Computed values

Sr₂NbO₄ (space group #139), at 20 GPa | AM05 | volume: 13 Å³ per atom
Mg₄LaZn₃ (space group #123) | HISS | computed band gap: 0.0 eV
In3GaBi4S4 (space group P1) | r2SCAN+D3(BJ) | electron effective mass: 0.16 electron masses
Ba4SrO5 (space group I4/m) | GGA-PBEsol | lowest optical phonon at the zone centre (negative if imaginary): 52.56 cm⁻¹ | mean electronic relative permittivity: 4.226 | long-wavelength refractive index (mean over directions): 2.056 | birefringence (extraordinary less ordinary index): 0.004
K₂GaH₅ (space group #123) | vdW-DF3-opt1 | volume: 15 Å³ per atom
MgSn₂HgS₄ (space group #10) | GGA-PBEsol | bulk modulus: 69 GPa
ScGa2 (space group P6/mmm) | HSE12s | volume: 18 Å³ per atom; vs experiment: ScGa2 (Imma): volume = 18.06 Å³/atom (diffraction)
LiAgSc₂S₄ (space group #82) | r2SCAN+D3(BJ)-ATM | static dielectric constant: 8